DFT (PBEsol) run on Y₂AsPO₈ [I-4m2] finished: a = 6.984 angstrom, unit cell dimension c = 6.150 angstrom, theoretical density = 4.558 g/cm3, average nearest-neighbor distance ⟨dNN⟩ = 1.739 angstrom
WC run on GaAl [Cm] finished: DOS near EF (about ±0.2 eV) = 0.392 states/eV per atom
DFT (PBEsol) run on Nb2Cr2CN [P4mm], -2.25% biaxial strain in the (001) plane finished: volume = 10.7 Å³ per atom
DFT (PBE) run on TaOS [Pmn2₁], at a pressure of 6 GPa finished: volume = 14.9 Å³ per atom
DFT (PBE) run on IrPdSi₂ [Pmm2] finished: lowest optical phonon frequency at Γ (imaginary shown as negative) = 108.3 cm-1
DFT (PBEsol) run on Al₂NP [P4/mmm] (remark: without LO-TO splitting) finished: highest-frequency Γ mode without LO–TO splitting = 546 cm-1
rev-vdW-DF2 run on Sn₂SSeTe₂ [P3m1] finished: theoretical density = 5.932 g/cm3, average nearest-neighbor distance ⟨dNN⟩ = 2.807 angstrom, a = 3.932 angstrom, unit cell dimension c = 12.62 angstrom, ⟨d⟩ from the Sn site to its 6 NNs = 2.843 angstrom
DFT (PBEsol) run on Ge₉Sn [R3m] finished: volume = 24.0 Å³ per atom
DFT-LDA run on Ba₂LiScO₄ [P4/mmm] finished: calculated smallest valence-to-conduction band gap at the same k-point = 1.868 eV
DFT (PBEsol) run on Cu, at a pressure of 1.5 GPa finished: DOS near EF (about ±0.2 eV) = 0.294 states/eV per atom, Fermi velocity averaged over the Fermi surface = 11.01 10⁵ m/s, Tm = 1446 K; vs experiment: Cu (Fm-3m) at ambient pressure: melting point = 1356 K (secondary reference point)
DFT-LDA run on Ca₂FeI₆ [Fm-3m] (remark: doubtful: the gap is so narrow that the bands may be crossed or inverted) finished: calculated smallest valence-to-conduction band gap at the same k-point = 0.458 eV
WC run on YSc2AlN4 [C2] (remark: doubtful: the gap is so narrow that the bands may be inverted) finished: harmonic mean of the directional hole effective masses = 0.368 mₑ
PET-OMat-S (machine-learned potential) run on Nb₂O₅ [Pmmn], (010) biaxial strain, ε = -2% finished: volume = 14.4 Å³ per atom; vs experiment: unstrained Nb2O5 (C2/c): volume = 11.91 Å³/atom (diffraction)
PBE+U run on CsNiInF6 [Imma] finished: a = 7.532 angstrom, b-axis lattice constant = 7.842 angstrom, unit cell dimension c = 10.77 angstrom
DFT (PBEsol) run on PtAg₄ [Im-3m] finished: volume = 21.4 Å³ per atom
PET-OMAD-S+D3(BJ) (machine-learned potential) run on W₄S₃Se₅ [P3m1], P3m1-ordered, unlike-pair fraction 25% finished: E_form = -0.74 eV/atom